Calculated properties

Ba2Au2BiSb (space group P-6m2)
functional: DFT (r2SCAN)
calculated E_gap: 0.00 eV

Ba4Mn3NbO12 (space group R-3m)
functional: DFT (r2SCAN)
highest magnetic moment on any atom: 2.87 μ_B
magnetisation μ_0M: 0.00 T
magnetic energy difference ΔE = E_other − E_FM (lowest-energy other order): -29 meV per magnetic atom

copper iron fluoride (CuFeF6) (space group P21/m)
functional: DFT (r2SCAN)
volume per atom: 12.3 Å^3/atom

calcium silver phosphide (CaAgP) (space group Pnma)
functional: DFT (r2SCAN)
volumetric mass density: 4.96 g cm⁻³
decomposition energy (negative if stable): 12 meV atom⁻¹
cohesive energy of the solid: 3.64 eV atom⁻¹

sodium silver gallium telluride (NaAgGa2Te4) (space group I-4m2)
functional: HSEsol
volume per atom: 29.9 Å^3/atom

calcium lutetium selenide (CaLu2Se4) (space group Fd-3m)
functional: hybrid DFT (HSE06)
calculated E_gap: 3.17 eV

DyPt2Si (space group Pnma)
functional: DFT (r2SCAN)
remark: 4f moments left out
net magnetization: 0.00 Bohr magnetons per atom

HfGeTe (space group P4/nmm)
functional: r2SCAN+rVV10
formation enthalpy: -0.77 eV atom⁻¹

chalcopyrite copper indium telluride
functional: hybrid DFT (HSE06)
calculated E_gap: 1.04 eV
expt.: band gap 0.97 eV (chalcopyrite, single crystal, 1.1e+17 carriers per cm³, 300 K, n-type, annealed in In, optical absorption)

cubic perovskite rubidium tantalate
functional: r2SCAN+rVV10
volume per atom: 13.0 Å^3/atom
expt.: RbTaO3 (C2/m): volume 16.53 Å³/atom (diffraction)

potassium dicyanamide (KC2N3) (space group R3)
functional: r2SCAN+rVV10
volumetric mass density: 2.28 g cm⁻³
decomposition energy (negative if stable): 40 meV atom⁻¹
cohesive energy of the solid: 5.37 eV atom⁻¹

potassium iron ruthenium fluoride (KFeRuF7) (space group Imma)
functional: DFT (r2SCAN)
volume per atom: 15.1 Å^3/atom

GdCuGe (space group P-6m2)
functional: DFT (r2SCAN)
volume per atom: 19.9 Å^3/atom

cesium aluminate (CsAlO2) (space group Fd-3m)
functional: DFT (r2SCAN)
volumetric mass density: 4.75 g cm⁻³
decomposition energy (negative if stable): -162 meV atom⁻¹
cohesive energy of the solid: 5.26 eV atom⁻¹

Fe3InTe3 (space group C2/m)
functional: DFT (r2SCAN)
highest magnetic moment on any atom: 2.95 μ_B
magnetisation μ_0M: 0.00 T
abs(P(E_F)): 0.0 %
magnetic energy difference ΔE = E_other − E_FM (lowest-energy other order): -50 meV per magnetic atom

potassium tetrafluoroaurate (KAuF4) (space group I4/mcm)
functional: G0W0 from r2SCAN
calculated E_g,dir − E_g (G0W0, no excitonic effects): 0.01 eV

La2ZnAlI (space group P63mc)
functional: DFT (PBE)
volume per atom: 29.3 Å^3/atom

manganese orthotellurate (Mn3TeO6) (space group P21/c)
functional: DFT (r2SCAN)
volumetric mass density: 5.75 g cm⁻³
decomposition energy (negative if stable): 147 meV atom⁻¹
cohesive energy of the solid: 4.56 eV atom⁻¹
expt.: Mn3TeO6 (Mg3TeO6 type, R-3): density 5.19 g/cm³ (pycnometry)

zinc indium gallium sulfide (ZnInGaS4) (space group P3m1)
functional: HSEsol
formation enthalpy: -0.75 eV atom⁻¹

cesium iron fluoride (CsFeF4) (space group P4/nmm)
functional: r2SCAN+U
formation enthalpy: -2.85 eV atom⁻¹

sodium carbide (Na2C2) (space group I41/amd)
functional: DFT (r2SCAN)
net magnetization: 0.00 Bohr magnetons per atom

NiPtAl4 intermetallic (space group P4/mmm)
functional: DFT (r2SCAN)
formation enthalpy: -0.70 eV atom⁻¹

ferric bromide (FeBr3) (space group R-3)
functional: r2SCAN+rVV10
formation enthalpy: -0.68 eV atom⁻¹
expt.: formation enthalpy -268.2 kJ/mol, or -0.6949 eV/atom (298 K)

iron technetium oxide (FeTcO3) (space group P-1)
functional: r2SCAN+U
highest magnetic moment on any atom: 3.35 μ_B
magnetisation μ_0M: 0.00 T
magnetic energy difference ΔE = E_other − E_FM (lowest-energy other order): -133 meV per magnetic atom